First-principles data

## NbNi2 (Immm)
DFT-LDA results
theoretical band gap: 0.00 eV

## BaAl2 (Fd-3m)
r²SCAN results
electron-phonon resistivity at 300 K: 33.2 μΩ·cm

## chalcopyrite magnesium silicon arsenide, -3% biaxial strain in the (110) plane, other dimensions held
DFT-LDA results
energy relative to the unstrained structure: 19.95 meV atom⁻¹
average in-plane stress (tensile positive): -4.819 GPa

## In6Bi3Te2Se (C2/m)
PET-MAD-S 1.6 (machine-learned potential) results
elastic-constant Debye temperature T_D: 189.2 K

## MgYScIn (F-43m)
r²SCAN results
electron-phonon coupling strength λ: 0.191
conduction-electron mean free path at 300 K: 6.987 nm

## GaBNP (P3m1), at 4 GPa
r²SCAN results
cell parameter a: 3.164 Å
unit cell dimension c: 5.324 Å
density: 4.514 g/cm3
avg. NN distance r_NN: 1.769 Å
shortest N–X distance (X in the first shell): 1.577 Å
maximum distance from N to its first-shell neighbors: 1.577 Å

## 3R-tungsten diselenide, +0.5% biaxial strain in the (0001) plane
vdW-DF2 results
V/N: 23.6 A^3/atom
experimental value: unstrained WSe2 (P63/mmc): volume 20.26 Å³/atom (diffraction)

## GaAl2BSb4 (R3m)
GGA-PBEsol results
min. optical phonon freq. at Γ (imag. as negative): 39.67 1/cm

## c-boron nitride, -2.4% uniaxial strain along [001]
r²SCAN results
theoretical lowest direct band-gap energy E_dir: 9.291 eV
experimental value: BN (hexagonal (h-BN), P63/mmc): smallest direct gap 6.4 eV (film, 300 K, photocurrent spectroscopy)

## L11 PtPd
GGA-PBEsol results
V/N: 14.7 A^3/atom

## Ti2WCu (P4/mmm)
PET-OMat-S (machine-learned potential) results
min. optical phonon freq. at Γ (imag. as negative): 135.7 1/cm

## MoZr3Nb2N6 (P-6m2), on the lattice of HfZr3Nb2N6
r²SCAN+SOC results
DOS near E_F (about ±0.4 eV): 0.475 states/eV per atom

## Hf2GaAl3 (R-3m)
PET-OMAD-S (machine-learned potential) results
VRH shear modulus G: 84.16 GPa
aggregate Young's modulus Y (VRH): 203.0 GPa
elastic modulus C11: 226.4 GPa
elastic modulus C12: 57.32 GPa
elastic modulus C13: 59.96 GPa
elastic modulus C33: 227.9 GPa

## MnAu7 (I4/mmm), on the lattice of MnPt7
PBEsol+DMFT results
largest long-lived d-shell local moment in the paramagnetic state: 3.727 Bohr magnetons
maximum equal-time d-shell moment: 3.815 Bohr magnetons

## SrCaLa4C2Sn2 (I4/mmm)
HISS results
DOS near E_F (about ±0.4 eV): 0.147 states/eV per atom
highest Γ-point phonon frequency of the simulation cell: 443.5 1/cm

## SrPdTe (F-43m)
RPA@r²SCAN results
formation enthalpy: -1.17 eV atom⁻¹

## Sr2ZnO2Cl2 (I4/mmm)
HISS results
elastic-constant Debye temperature T_D: 359.5 K

## LiBaSb (P63/mmc)
AM05 results
theoretical band gap: 0.59 eV

## MgCdSi2As4 (I-4)
r²SCAN+D3(BJ) results
remark: doubtful: it includes the strain energy of another functional's geometry
formation enthalpy: -0.30 eV atom⁻¹

## CaRhZn (Imma)
HSE results
DOS near E_F (about ±0.2 eV): 0.346 states/eV per atom

## Na2YBiTe3Se (Pm), +2% biaxial strain in the (010) plane
optB86b-vdW results
theoretical lowest direct band-gap energy E_dir: 1.537 eV

## LiMgTeI (R3m)
PBEsol+D3(BJ) results
V/N: 31.3 A^3/atom

## GaAl2N3 (P3m1), -2% biaxial strain in the (0001) plane
r²SCAN results
remark: without LO-TO splitting
highest-frequency Γ mode without LO–TO splitting: 818 1/cm

## LaMg (Imma), on the lattice of LaIn
HSE results
DOS near E_F (about ±0.2 eV): 0.836 states/eV per atom
mean carrier speed at the Fermi energy: 3.381 10⁵ m/s